r2SCAN+U run on potassium tetraperoxochromate(V) (I-42m, No. 121) finished: bulk modulus = 40 GPa
r2SCAN+rVV10 run on Sr5Ge2Bi (I4/mcm) finished: bulk modulus = 35 GPa
r²SCAN run on MnNiZr (Amm2, No. 38) finished: bulk modulus = 126 GPa
r²SCAN run on Hf2ZrP (P42/n) finished: bulk modulus = 141 GPa
r2SCAN+rVV10 run on tantalum monosulfide (P-6m2, No. 187) finished: bulk modulus = 215 GPa
GGA-PBEsol run on Ba16O15S (Im-3m) finished: bulk modulus = 74 GPa
r²SCAN run on Sc3ReO (Pm-3m) finished: bulk modulus = 140 GPa
r2SCAN+rVV10 run on La4Al3O10 (I4/mmm) finished: bulk modulus = 200 GPa
r²SCAN run on Pd2Al (Cmmm) finished: bulk modulus = 176 GPa
r²SCAN run on Mn2Zr (P6_3/mmc, No. 194) finished: bulk modulus = 85 GPa [experiment: bulk modulus 150 GPa (powder, high-pressure X-ray diffraction)]
GGA-PBEsol run on Ti3GaC (Pm-3m) finished: bulk modulus = 166 GPa
r2SCAN+rVV10 run on Al31Bi16P16Pd (C2, No. 5) finished: bulk modulus = 66 GPa
r2SCAN+rVV10 run on AgKS3Zr (Cmcm, No. 63) finished: bulk modulus = 43 GPa
r²SCAN run on Co5InSc12 (Immm, No. 71) finished: bulk modulus = 75 GPa
r²SCAN run on NbTi2Zn (Fm-3m, No. 225) finished: bulk modulus = 107 GPa
r²SCAN run on Ir7W (Fm-3m, No. 225) finished: bulk modulus = 377 GPa
r²SCAN run on Sr3AgSn3 (C2/m) finished: bulk modulus = 39 GPa
GGA-PBEsol run on ScGe (Cmcm) finished: bulk modulus = 99 GPa
r²SCAN run on Al5BO9 (Cmc2_1, No. 36) finished: bulk modulus = 174 GPa [experiment: bulk modulus 148 GPa (ceramic, 99% dense)]
r2SCAN+rVV10 run on α-sodium metavanadate finished: bulk modulus = 37 GPa
r2SCAN+rVV10 run on half-Heusler NiSbSc finished: bulk modulus = 116 GPa
r²SCAN run on Cd2Hf4O (C2/m, No. 12) finished: bulk modulus = 127 GPa
r2SCAN+U+rVV10 run on NiTc3O8 (R-3m) finished: bulk modulus = 83 GPa
r2SCAN+rVV10 run on Cu3Te3Y (R-3, No. 148) finished: bulk modulus = 56 GPa
r²SCAN run on sphalerite (zinc sulfide) finished: bulk modulus = 79 GPa [experiment: bulk modulus 77.1 GPa (cubic)]
r²SCAN run on Al3Co2 (I4/mmm, No. 139) finished: bulk modulus = 161 GPa
r²SCAN run on BaAu2Ga2 (Pnma) finished: bulk modulus = 61 GPa
r2SCAN+rVV10 run on potassium metatitanate (Cmcm, No. 63) finished: bulk modulus = 65 GPa
r2SCAN+rVV10 run on sodium orthothioborate (C2/c, No. 15) finished: bulk modulus = 25 GPa
GGA-PBEsol run on Al2Fe8Si (C2/m, No. 12) finished: bulk modulus = 206 GPa
r2SCAN+rVV10 run on CsAuSnSe3 (C2/m) finished: bulk modulus = 17 GPa
r²SCAN run on AgCuHgS4Sn (I-4, No. 82) finished: bulk modulus = 64 GPa